formula  symmetry  case  experimental value  functional  volume [Å³ per atom]
BaCaGa$_2$Zn$_2$  P-3m1  -  -  PET-OMat-S (machine-learned potential)  25.0
TaW$_8$Zr  P-1  -  -  PET-MAD-S 1.6 (machine-learned potential)  16.6
As$_2$CaO$_6$  P-31m  -  -  DFT (PBEsol)  11.5
Cd$_3$MgSeTe$_3$  R3m  -  -  SevenNet-0 (machine-learned potential)  34.0
CuPt$_2$W  Pmmm  -  -  r2SCAN meta-GGA  14.4
rhombohedral BN  -  at 3 GPa  BN (F-43m) at ambient pressure: volume 5.91 Å³/atom (diffraction)  GFN1-xTB (tight binding)  8.1
AgCuLa$_2$  Amm2  -  -  DFT-LDA  24.6
TiVSi  P4/nmm  +1% uniaxial strain along [100]  -  HSEsol  13.8